Calculated properties

PBEsol predicts that the (11-20) surface of yttrium orthoaluminate (YAlO3) (space group R-3c, no. 167) (7.9 Å film) has an EA of 2.5 eV. PBEsol predicts that double perovskite TiLa2MgO6 (010) (11.1 Å film) has an EA of 2.8 eV. PBE gives the (11-20) surface of PbSnSTe (space group R3m) (4.4 Å film) an EA of 3.4 eV. rev-vdW-DF2 predicts that a sheet of GeBiSbTe4 (space group Pm) (1 layer) (remark: doubtful) has an EA of 5.0 eV. PBEsol gives In2PSb (11-20) (space group P3m1, no. 156) (4.4 Å film) an EA of 3.7 eV. r2SCAN predicts that the (110) surface of HZO (HfZrO4) (space group I4_1/a, no. 88) (3.5 Å film) has an EA of 2.1 eV. PBE predicts that Ga6AsP2Sb3 (10-10) (space group P31m, no. 157) (6.2 Å film) has an EA of 4.5 eV. HSE06 gives the (11-20) surface of delafossite LaCuO2 (space group R-3m) (5.8 Å film) an EA of 1.3 eV. revPBE+D3(BJ) gives a sheet of Ga3Te2Se (space group C2/m) (2 layers) an EA of 3.6 eV. HSE06@PBE gives the (100) surface of alpha-cristobalite GeO2 (space group P41212) (7.4 Å film) an EA of 4.3 eV. As measured, GaAs (F-43m) has an electron affinity of 4.07 eV (300 K). HSE06@PBE gives WZ gallium(III) arsenide (10-10) (13.7 Å film) an EA of 3.6 eV. As measured, CdS (P63mc) has an electron affinity of 4.8 eV (single crystal, photoemission). vdW-DF2 predicts that wurtzite cadmium sulphide (10-10) (18.1 Å film) has an EA of 4.9 eV. PBE predicts that an isolated sheet of TiZnO2Cl2 (remark: doubtful) has an EA of 5.4 eV. rev-vdW-DF2 predicts that an isolated sheet of Ge2Sb2S5 (space group P-3m1, no. 164) (2 layers) has an EA of 5.1 eV. WC gives the (001) surface of yttrium niobate (YNbO4) (space group P2/c, no. 13) (7.9 Å film) an EA of 3.7 eV. HSE06@PBE gives Ge2N2O (110) (space group Imm2, no. 44) (11.8 Å film) an EA of 4.8 eV.